CsZr2N3 (space group I4/mmm) by HSEsol -> calculated smallest valence-to-conduction band separation at the same k-point 1.82 eV, calculated SOC-corrected band gap 1.76 eV, density 6.18 g cm⁻³, E_hull (compound itself excluded from the hull) 52 meV/atom
LaIrO3 (space group Pnma) by HSE -> calculated smallest valence-to-conduction band separation at the same k-point 2.32 eV, calculated SOC-corrected band gap 2.19 eV
ordered Ge₀.₁Si₀.₉ (space group No. 160) by HSE06+D3 -> calculated smallest valence-to-conduction band separation at the same k-point 1.76 eV, calculated SOC-corrected band gap 0.84 eV, E_hull (compound itself excluded from the hull) 16 meV/atom
Ag₈Al₆F₃₂HfRh (space group No. 2) by HSE -> calculated smallest valence-to-conduction band separation at the same k-point 2.94 eV
Ga₄GeSb₂Se (space group No. 121) by HSE -> calculated smallest valence-to-conduction band separation at the same k-point 0.72 eV, calculated SOC-corrected band gap 0.52 eV
Al₂Cs₇In₇S₁₆ (space group No. 1) by HSE -> calculated smallest valence-to-conduction band separation at the same k-point 3.12 eV
BaS₂Zn (space group No. 15) by HSE -> calculated smallest valence-to-conduction band separation at the same k-point 3.58 eV, calculated SOC-corrected band gap 3.37 eV
ordered Cd₀.₃₇₅Zn₀.₆₂₅O (space group No. 26) by HSE -> calculated smallest valence-to-conduction band separation at the same k-point 1.81 eV, calculated SOC-corrected band gap 1.79 eV, density 6.14 g cm⁻³, E_hull (compound itself excluded from the hull) 12 meV/atom
Ag₃S₄V (space group No. 215) by HSE -> calculated smallest valence-to-conduction band separation at the same k-point 1.20 eV, calculated SOC-corrected band gap 0.61 eV
HINa₂ (space group No. 129) by HSE -> calculated smallest valence-to-conduction band separation at the same k-point 5.12 eV, calculated SOC-corrected band gap 4.89 eV
CrHgO₄ (space group No. 31) by HSE -> calculated smallest valence-to-conduction band separation at the same k-point 3.58 eV
Li4WO5 (space group I4) by HSE -> calculated smallest valence-to-conduction band separation at the same k-point 4.86 eV [measured: Li4WO5 (P-1): band gap = 4.12 eV (powder, UV-Vis diffuse reflectance)]
β-N₄Si₃ (space group No. 176) by HSE -> calculated smallest valence-to-conduction band separation at the same k-point 6.01 eV [measured: N4Si3 (c (cubic), Fd-3m): band gap = 4.8 eV]
AgNa₃S₂Se₆Y₄ (space group No. 156) by HSE -> calculated smallest valence-to-conduction band separation at the same k-point 2.68 eV, calculated SOC-corrected band gap 1.71 eV
NaGaSe2 (space group I-42d) by HSE -> calculated smallest valence-to-conduction band separation at the same k-point 2.81 eV
AlPSeZn (space group No. 31) by HSE -> calculated smallest valence-to-conduction band separation at the same k-point 2.84 eV, calculated SOC-corrected band gap 2.77 eV
CdAs2 (space group I4122) by HSE -> calculated smallest valence-to-conduction band separation at the same k-point 1.49 eV, calculated SOC-corrected band gap 0.91 eV [measured: band gap = 1.0 eV (tetragonal)]
ordered MgSe₀.₅S₀.₅ (space group No. 59) by SCAN -> calculated smallest valence-to-conduction band separation at the same k-point 3.09 eV
Ga₃O₁₂Sc₂Y₃ (space group No. 73) by HSE -> calculated smallest valence-to-conduction band separation at the same k-point 5.82 eV
ordered In₀.₅Al₀.₅As (space group No. 160) by HSE -> calculated smallest valence-to-conduction band separation at the same k-point 1.39 eV, calculated SOC-corrected band gap 1.26 eV
NiO₄Se (space group No. 63) by r2SCAN+U -> calculated smallest valence-to-conduction band separation at the same k-point 3.64 eV, calculated SOC-corrected band gap 3.23 eV
Al₃₂AsP₃₁ (space group No. 6) by HSE -> calculated smallest valence-to-conduction band separation at the same k-point 2.00 eV
AsHfRbSe (space group No. 160) by HSE -> calculated smallest valence-to-conduction band separation at the same k-point 2.00 eV, calculated SOC-corrected band gap 0.96 eV
CaIr2P2 (space group P3221) by HSE -> calculated smallest valence-to-conduction band separation at the same k-point 0.72 eV, calculated SOC-corrected band gap 0.57 eV
Ga2Te3 (space group Cc) by HSE -> calculated smallest valence-to-conduction band separation at the same k-point 1.59 eV, density 5.39 g cm⁻³, E_hull (compound itself excluded from the hull) -2 meV/atom [measured: Ga2Te3 (α, F-43m): density = 5.57 g/cm³ (300 K)]
F₂₂KrNb₄ (space group No. 2) by HSE -> calculated smallest valence-to-conduction band separation at the same k-point 5.51 eV
double perovskite Ba₂BiO₆Y (space group No. 225) by HSE -> calculated smallest valence-to-conduction band separation at the same k-point 3.97 eV, calculated SOC-corrected band gap 4.01 eV
enargite-type Cu₃PSe₄ by HSE -> calculated smallest valence-to-conduction band separation at the same k-point 1.07 eV [measured: band gap = 1.4 eV (powder, 295 K, diffuse reflectance)]
O₂₄ThY₁₅ (space group No. 148) by r²SCAN -> calculated smallest valence-to-conduction band separation at the same k-point 0.56 eV, calculated SOC-corrected band gap 0.46 eV
Cs₂Mn₄Se₅ (space group No. 87) by HSE -> calculated smallest valence-to-conduction band separation at the same k-point 3.33 eV
BeO₄Y₂ (space group No. 62) by HSE -> calculated smallest valence-to-conduction band separation at the same k-point 5.76 eV
O₆Sb₂W (space group No. 1) by r2SCANh -> calculated smallest valence-to-conduction band separation at the same k-point 2.62 eV, density 6.81 g cm⁻³ [measured: O6Sb2W (tungstibite, P21212): density = 6.9 g/cm³ (single crystal); O6Sb2W (P-1): band gap = 2.42 eV (nanostructure, UV-vis absorption edge of a suspension)]